Relaxed structures from a DFT study of W on Si's site in ZrSiO4 (I41/amd)

They can include metastable forms and reference structures, such as a clean host or a free molecule. Learned potentials proposed many of the starting structures, and made any amorphous part.

A periodic cell (O64Si15WZr16, charge +1, atomic moments summing to 0.9 μB), relaxed in r2SCAN:
96
Lattice="6.6226 -6.6226 5.988 6.6226 6.6226 5.988 -6.6226 -6.6226 5.988" pbc="T T T"
O 1.208 -1.609 2.646
O -1.22 -1.642 2.679
Si 0.007 -1.645 3.742
Zr 3.395 1.664 3.787
O 3.305 -2.861 4.159
O 3.315 -0.421 4.182
O 0.013 -2.871 4.808
O 0.058 -0.422 4.818
Zr 0.004 -4.967 5.241
Si 3.319 -1.652 5.241
O -4.54 -5.022 5.663
O -2.092 -4.974 5.675
O 2.101 -4.959 5.674
O 4.549 -4.911 5.665
O 2.111 1.648 5.725
O 4.556 1.658 5.685
O 2.11 -1.665 6.323
O 4.549 -1.657 6.301
Si -3.317 -4.969 6.74
Si 3.326 -4.964 6.74
Zr 0.013 -1.672 6.725
Zr 6.635 -1.576 6.696
Zr 6.619 4.887 6.696
Si 3.338 1.652 6.77
O 6.435 -6.266 6.992
O 6.823 -3.667 6.993
O 0.004 -6.183 7.149
O 0.006 -3.751 7.149
O 6.629 0.449 7.171
O 6.625 2.862 7.171
O -3.352 -6.169 7.836
O 3.329 -6.191 7.803
O 3.36 -3.764 7.837
O -3.322 -3.742 7.803
O 3.355 0.427 7.829
O 3.341 2.871 7.836
Zr -3.315 -8.27 8.236
Zr 3.313 -8.28 8.235
Si 0.005 -4.967 8.216
W 6.627 -4.967 8.235
Zr 3.325 -1.664 8.235
Si 6.627 1.656 8.254
O 1.22 -8.254 8.635
O -1.224 -8.239 8.64
O -1.21 -1.682 8.634
O 1.234 -1.696 8.64
O 5.425 -1.702 8.633
O 7.852 -1.669 8.668
O -1.203 -4.964 9.299
O 1.21 -4.968 9.3
O 5.411 1.655 9.321
O 7.843 1.656 9.321
O 5.327 -5.158 9.477
O 7.926 -4.776 9.478
Si 0 -8.256 9.7
Si 0.009 -1.678 9.7
Si 6.625 -1.666 9.73
Zr 3.333 1.648 9.744
Zr 9.922 1.665 9.744
Zr 3.235 -4.974 9.775
O 3.326 -0.449 10.147
O 3.302 -9.505 10.169
O 3.289 -7.06 10.157
O 3.318 -2.889 10.17
O 9.966 -2.873 10.156
O 9.953 -0.428 10.169
O -0.005 -9.483 10.746
O 0.013 -0.45 10.744
O 0.006 -7.038 10.785
O 0.002 -2.896 10.785
O 6.574 -2.889 10.806
O 6.619 -0.441 10.796
Zr 0.005 -11.589 11.112
Si 3.315 -8.277 11.23
Zr 0.004 -4.967 11.229
Si 3.313 -1.658 11.229
Si 9.939 -1.656 11.229
Zr 6.627 -4.967 11.347
O 2.076 -4.969 11.674
O 4.521 -4.958 11.713
O 4.543 -8.265 12.29
O 2.097 -8.25 12.301
O 2.082 -1.653 12.288
O 8.711 -1.669 12.289
O 11.156 -1.683 12.302
O 4.521 -1.645 12.311
Zr 6.619 -1.639 12.714
Si 3.293 -4.963 12.758
O 6.63 -6.193 13.168
O 6.624 -3.741 13.168
O 3.291 -6.182 13.824
O 3.276 -3.738 13.818
Zr 3.318 -8.275 14.222
Si 6.627 -4.967 14.223
O 5.401 -4.964 15.278
O 7.853 -4.969 15.278

A periodic cell (O64Si15WZr16, charge -3, atomic moments summing to 0.9 μB), relaxed in r2SCAN with forces of up to 0.12 eV/Å left:
96
Lattice="6.6226 -6.6226 5.988 6.6226 6.6226 5.988 -6.6226 -6.6226 5.988" pbc="T T T"
O -1.239 -1.674 2.679
O 1.191 -1.676 2.658
Zr 2.737 1.735 3.594
Si -0.014 -1.702 3.751
O 3.334 -2.854 4.181
O 3.225 -0.407 4.161
O 0.01 -2.957 4.783
O 0 -0.525 4.863
Zr 0.038 -5.076 5.217
Si 3.317 -1.615 5.236
O -4.458 -5.056 5.582
O -2.046 -5.001 5.653
O 2.129 -4.958 5.682
O 4.57 -4.915 5.683
O 2.075 1.646 5.685
O 4.605 1.663 5.805
O 2.125 -1.695 6.333
O 4.552 -1.629 6.3
Si -3.284 -4.963 6.704
Zr 0.022 -1.677 6.715
Zr 6.678 -1.661 6.735
Si 3.311 1.634 6.724
Zr 6.608 4.918 6.685
Si 3.355 -4.975 6.754
O 6.612 -6.284 6.983
O 7.003 -3.712 6.988
O 0.008 -6.188 7.135
O 0.007 -3.769 7.14
O 6.632 0.422 7.15
O 6.646 2.869 7.195
O -3.326 -3.684 7.69
O -3.364 -6.161 7.786
O 3.341 -6.219 7.786
O 3.371 -3.777 7.848
O 3.297 0.406 7.807
O 3.281 2.843 7.83
Zr 3.296 -8.305 8.213
Si -0.03 -4.974 8.237
Zr 3.387 -1.689 8.242
Si 6.646 1.621 8.224
Zr -3.35 -8.217 8.263
W 6.897 -5.032 8.394
O 5.496 -1.872 8.63
O -1.188 -1.672 8.608
O 7.883 -1.475 8.599
O -1.238 -8.242 8.673
O 1.233 -8.248 8.664
O 1.269 -1.719 8.654
O -1.233 -4.991 9.303
O 1.236 -4.987 9.265
O 5.423 1.588 9.296
O 7.862 1.638 9.309
O 5.371 -5.131 9.526
Si 0.001 -8.273 9.715
O 7.555 -3.558 9.733
Si 0.02 -1.692 9.686
Zr 3.333 1.625 9.709
Zr 9.955 1.678 9.749
Zr 3.294 -4.989 9.794
Si 6.733 -1.976 9.763
O 3.312 -7.083 10.124
O 10.006 -2.827 10.088
O 3.381 -0.475 10.123
O 3.327 -9.524 10.162
O 3.316 -2.893 10.202
O 9.978 -0.394 10.2
O -0.005 -9.515 10.739
O -0.003 -0.458 10.718
O 0.013 -7.072 10.798
O -0.009 -2.895 10.778
O 6.759 -0.563 10.757
O 5.991 -2.767 11.084
Zr 0.046 -11.605 11.211
Si 3.339 -8.282 11.209
Zr -0.1 -4.991 11.185
Zr 6.569 -4.884 11.233
Si 9.932 -1.668 11.206
Si 3.314 -1.65 11.247
O 2.026 -4.971 11.67
O 4.449 -5.007 11.728
O 4.551 -8.271 12.276
O 2.121 -8.205 12.257
O 2.047 -1.667 12.258
O 8.698 -1.734 12.266
O 11.134 -1.695 12.299
O 4.419 -1.468 12.418
Zr 6.546 -1.655 12.726
Si 3.231 -4.948 12.76
O 6.628 -6.206 13.176
O 6.679 -3.712 13.258
O 3.287 -6.155 13.842
O 3.261 -3.713 13.814
Zr 3.306 -8.252 14.206
Si 6.637 -4.987 14.232
O 5.404 -4.971 15.293
O 7.86 -5.021 15.302
